{"compound": "Al2Hf3Tc", "space_group": "P-3m1, #164", "method": "DFT (r2SCAN)", "magnetic moment [μB/atom]": 0.0}
{"compound": "Mg2MoO4", "space_group": "Fd-3m, #227", "system": "temperature: 300", "method": "Boltzmann equation in r²SCAN", "average relative linewidth ⟨Γ/ω⟩ at 300 K from the r2SCAN phonon Boltzmann equation [%]": 2.07, "r2SCAN BTE coherent share of κ_lat at 300 K [%]": 8.70}
{"compound": "GeHfNbO16SmZr4", "space_group": "P2221, #17", "system": "(010) surface", "method": "DFT (r2SCAN)", "surface energy σ [J m-2]": 1.1}
{"compound": "BiLa3O7", "space_group": "Cmcm, #63", "method": "DFT (r2SCAN)", "density [g/cc]": 6.96, "energy relative to competing phases [meV atom⁻¹]": -62, "cohesion energy [eV per atom]": 6.02}
{"compound": "GaP", "space_group": "R3m", "method": "hybrid DFT (HSE06)", "theoretical minimum direct band gap [eV]": 2.46, "theoretical SOC-corrected band gap [eV]": 2.14, "measured": "GaP (F-43m): smallest direct gap = 2.78 eV (298 K, at zone centre); GaP (phase not stated): band gap = 2.26 eV (indirect, approximate)"}
{"compound": "BaScInWO6", "space_group": "F-43m", "method": "DFT (r2SCAN)", "density [g/cc]": 7.10, "energy relative to competing phases [meV atom⁻¹]": 133, "cohesion energy [eV per atom]": 6.06}
{"compound": "AlNSc2", "space_group": "P63/mmc, #194", "system": "spin-orbit: if heavy", "method": "DFT (r2SCAN)", "line resistivity at 8 nm linewidth and 300 K (square cross-section, r2SCAN with any spin-orbit coupling correction) [μΩ-cm]": 35.7, "phonon-limited mass resistivity at 300 K [μΩ cm g/cm³]": 119.1}
{"compound": "AsMgPd", "space_group": "I4/mmm, #139", "system": "(112) surface", "method": "DFT (r2SCAN)", "E_vac − E_F [eV]": 4.9}
{"compound": "CsP2S6Sb", "space_group": "P3, #143", "method": "r²SCAN+rVV10", "theoretical band gap [eV]": 2.0}
{"compound": "LuCuO2", "space_group": "P63/mmc", "method": "an optimally tuned hybrid with spin-orbit coupling", "theoretical band gap [eV]": 4.6}
{"compound": "AlCo8Mn4Si3", "space_group": "Pm-3m, #221", "method": "DFT (r2SCAN)", "magnetic moment [μB/atom]": 1.2}
{"compound": "AsBO3", "space_group": "R3c, #161", "method": "DFT (r2SCAN)", "magnetic moment [μB/atom]": 0.0}
{"compound": "HfNNb4", "space_group": "P4/nmm, #129", "method": "DFT (r2SCAN)", "ΔH_f [eV per atom]": -0.6}
{"compound": "aluminum monosulfide", "space_group": "P2/m, #10", "system": "temperature: 300", "method": "DFT (r2SCAN)", "maximum directional lattice thermal conductivity at 300 K from the Boltzmann transport equation with r2SCAN [W/(m K)]": 21.01, "isotropic average of the lattice thermal conductivity tensor at 300 K without isotopic disorder (phonon Boltzmann equation, r2SCAN meta-GGA) [W/(m K)]": 10.81, "Γ_4ph/Γ_total of heat-carrying phonons at 300 K (r2SCAN, BTE) [%]": 7.9, "phonon mean-free-path at a normalised accumulated thermal conductivity of 0.5 at 300 K (Peierls–Boltzmann equation, r²SCAN) [nm]": 56.9, "lattice thermal conductivity along the a axis at 300 K from the Boltzmann transport equation with r2SCAN [W/(m K)]": 8.60, "r2SCAN lattice thermal conductivity κ_L in the b direction at 300 K from the phonon Boltzmann equation [W/(m K)]": 21.01}
{"compound": "MgP2Sn", "space_group": "I-42d, #122", "system": "(001) surface", "method": "r²SCAN+rVV10", "surface energy σ [J m-2]": 1.0}
{"compound": "O6Ra2TiZr", "space_group": "Fm-3m, #225", "system": "(211) surface", "method": "DFT (r2SCAN)", "ionisation energy [eV]": 6.0}
{"compound": "C2NiSr", "space_group": "P41, #76", "system": "temperature: 600, bands: hse06, carriers: electrons, doping: 19", "method": "AMSET without the carriers' screening of phonons (r²SCAN's bands fitted to HSE06's, with spin-orbit coupling)", "μ_n at 600 K from AMSET [cm²/(V s)]": 16, "AMSET-calculated n-type mobility at 600 K along the axis with the second-highest mobility [cm²/(V s)]": 20, "Fröhlich scattering fraction for electrons in the impurity-free crystal at 600 K [%]": 100, "polar optical phonon scattering rate of electrons in the pure crystal at 600 K [per ps]": 96.0, "electron mobility at n = 10¹⁹ cm⁻³ and 600 K (AMSET) [cm²/(V s)]": 15, "electrical conductivity at an electron concentration of 10¹⁹ cm⁻³ and 600 K (AMSET) [S/cm]": 24}
{"compound": "N3Sc2Ta", "space_group": "C2/m, #12", "method": "DFT (r2SCAN)", "K_0 [GPa]": 259}
{"compound": "B4NbSc2", "space_group": "Imm2, #44", "method": "r²SCAN+rVV10", "density [g/cc]": 4.78, "energy relative to competing phases [meV atom⁻¹]": 96, "cohesion energy [eV per atom]": 6.51, "DOS at the Fermi level [per eV per atom]": 0.46}
{"compound": "Cs2PdSn2Te9Tl2", "space_group": "P42/mcm, #132", "method": "r²SCAN+rVV10", "magnetic moment [μB/atom]": 0.0}
{"compound": "B2CNd", "space_group": "Pmma, #51", "method": "DFT (r2SCAN)", "remark": "4f moments left out", "magnetic moment [μB/atom]": 0.0}
{"compound": "rhombohedral BaTiO3", "space_group": "R3m", "method": "r²SCAN+rVV10", "K_0 [GPa]": 124, "measured": "bulk modulus = 124 GPa (rhombohedral perovskite, 175 K, high-pressure neutron powder diffraction)"}
{"compound": "C5MgSi5", "space_group": "P3m1, #156", "method": "hybrid DFT (HSE06)", "N_v*K* for holes (HSE06)": 6.9, "smallest principal hole effective mass (HSE06) [m_e]": 0.23, "maximum effective mass of holes over all directions with the HSE06 hybrid functional [m_e]": 3.75, "minimum vertical separation between the two highest valence bands near the VBM (HSE06) [eV]": 0.79, "assured hole Fermi surface complexity factor (HSE06)": 6.9, "assured hole DOS mass m_dh calculated with the HSE06 hybrid functional [m_e]": 2.19}
{"compound": "Ga4S4Si", "space_group": "I-4, #82", "method": "hybrid DFT (HSE06)", "theoretical minimum direct band gap [eV]": 3.02, "density [g/cc]": 3.60, "energy relative to competing phases [meV atom⁻¹]": 48}
{"compound": "chalcopyrite BeSiN2", "space_group": "I-42d", "method": "r²SCAN+rVV10", "density [g/cc]": 3.26, "energy relative to competing phases [meV atom⁻¹]": -148, "cohesion energy [eV per atom]": 6.03, "measured": "BeSiN2 (wurtzite, P63mc): density = 3.24 g/cm³ (calculated from lattice parameters, X-ray)"}
{"compound": "AsCaF2Sc", "space_group": "P3m1, #156", "method": "DFT (r2SCAN)", "remark": "without LO-TO splitting", "highest optical phonon frequency at Γ [cm⁻¹]": 345}
{"compound": "BaRe2O6", "space_group": "Pbam", "method": "DFT (r2SCAN)", "reflectance difference between polarizations at 633 nm [points]": 54}
{"compound": "MoS4W", "space_group": "P-6m2, #187", "method": "r²SCAN+rVV10", "density [g/cc]": 5.73, "energy relative to competing phases [meV atom⁻¹]": 24, "cohesion energy [eV per atom]": 5.38}
{"compound": "MgMn4NiO12Sr2", "space_group": "C2/m, #12", "method": "hybrid DFT (HSE06)", "theoretical minimum direct band gap [eV]": 3.41}
{"compound": "AlMg2N12Ti9", "space_group": "P-3m1, #164", "method": "DFT (r2SCAN)", "ΔH_f [eV per atom]": -1.8}
{"compound": "CsFe2Te2", "space_group": "Cmmm", "system": "double counting: fixed, bands: r2scan, kelvin: 600", "method": "r²SCAN+DMFT at 600 K with a fixed double counting", "change in resistivity ρ on lowering the assumed scattering rate from Γ to Γ/10 [%]": 1, "S²σ (paramagnetic, DMFT, T = 600 K) [μW/(cm K²)]": 0.1, "κ_e(600 K) from paramagnetic DMFT [W/(m K)]": 1.1}
{"compound": "Cu2GaO4Rh", "space_group": "P-3m1, #164", "system": "temperature: 300", "method": "hybrid DFT (HSE06)", "κ_L along c at 300 K (HSE06, phonon BTE) [W/(m K)]": 47.37}